Crystal	Space group	Case	Method	Result	expt.
La2ZrS5	Pnma	on the r2SCAN structure	evGW0	calculated least direct gap 2.48 eV	-
dicalcium magnesium disilicate (Ca₂MgSi₂O₇)	P4̄2₁m, #113	-	optB88-vdW	calculated band gap 4.6 eV	optical gap = 7.0 eV (roughly, between 10 K and room temperature, from the excitation spectra of Eu²⁺)